Computed values

HSE06 run on YInAl2N4 (space group R3m), (11-20) surface, 7.8 Å film finished: electron affinity χ = 2.79 eV
GGA-PBEsol run on (110)-oriented chalcopyrite copper aluminum telluride surface, 8.5 Å thick film finished: electron affinity χ = 4.20 eV
RPBE run on wurtzite InAs (space group P63mc), (10-10) surface, 11.2 Å film finished: electron affinity χ = 3.92 eV; vs expt.: InAs (zincblende, F-43m): electron affinity 4.9 eV (298 K)
PBE+rVV10L run on orthorhombic germanium monoselenide, atomically thin sheet, 4 monolayers finished: electron affinity χ = 3.72 eV; vs expt.: GeSe (Pnma): electron affinity 4.27 eV (ionisation energy less the band gap)
r²SCAN run on (100)-oriented ordered In0.6Al0.4As surface (space group No. 44), 4.2 Å thick film finished: electron affinity χ = 3.64 eV
rSCAN run on TiSnS4 (titanium tin sulfide) (space group No. 74), (110) surface plane, 10.2 Å thick film finished: electron affinity χ = 5.53 eV
LDA run on (001)-oriented alpha-cristobalite silicon dioxide surface, 5.3 Å thick film finished: electron affinity χ = 4.61 eV; vs expt.: SiO2 (amorphous): electron affinity 0.9 eV (298 K)
PW91 run on (110)-oriented zinc-blende indium(III) antimonide surface, 14.1 Å thick film finished: electron affinity χ = 3.97 eV; vs expt.: electron affinity 4.59 eV (single crystal, (110) face, photoelectric threshold minus gap)
GGA-PBE run on SC16 GaAs (space group Pa-3), (001) surface, 10.6 Å film finished: electron affinity χ = 4.23 eV; vs expt.: GaAs (F-43m): electron affinity 4.07 eV (300 K)
GGA-PBEsol run on TiCoBi intermetallic (space group No. 216), (110) surface plane, 6.3 Å thick film finished: electron affinity χ = 4.16 eV
GGA-PBE run on (11-20)-oriented ordered InP0.5Sb0.5 surface (space group No. 156), 8.9 Å thick film finished: electron affinity χ = 3.95 eV
r²SCAN+D3(BJ) run on Sn2GeSe6 (space group No. 162), atomically thin sheet, 1L nanosheet finished: electron affinity χ = 5.38 eV